Simulation summary

Task: estimate the r2SCANh result for cubic perovskite CsTaO₃.
Answer: computed bandgap energy 3.0 eV

Task: estimate the HSE result for rhombohedral Ba₂CuO₂Cl [R3̄m, #166].
Answer: computed bandgap energy 3.9 eV

Q: What does HSE give for orthorhombic Na₂CuP [Cmcm, #63]?
A: The computed bandgap energy is 1.3 eV.

Task: estimate the r²SCAN result for NaCuNb2S4 [P63mc].
Answer: computed bandgap energy 0.2 eV

Q: What does HSE give for tetragonal MgCd₂TeS₂ [I4̄m2, #119]?
A: The computed bandgap energy is 1.8 eV.

Task: estimate the r2SCAN+rVV10 result for monoclinic ReCl₄ [P2/c, #13].
Answer: computed bandgap energy 1.3 eV

Q: What does r2SCAN+rVV10 give for orthorhombic LiBa₂SrN [Cmcm, #63]?
A: The computed bandgap energy is 0.0 eV.

Q: What does r2SCAN0 give for PbCl2-type BaBrCl?
A: The computed bandgap energy is 6.7 eV.

Task: estimate the r²SCAN result for monoclinic Sr₄Fe₂Ti₂O₁₁ [Cc, #9].
Answer: computed bandgap energy 0.6 eV

Q: What does HSE give for orthorhombic K₂SiP₂ [Ibam, #72]?
A: The computed bandgap energy is 2.0 eV.

Task: estimate the HSE result for WO2Cl2 [Pmc21].
Answer: computed bandgap energy 3.3 eV
When WO2Cl2 (Cc) is measured, the band gap is 2.8 eV (UV-vis diffuse reflectance).

Q: What does HSE give for hexagonal Y₂O₂S [P6₃/mmc, #194]?
A: The computed bandgap energy is 4.0 eV.
Experiment gives Y2O2S (P-3m1) a band gap of 4.6 eV.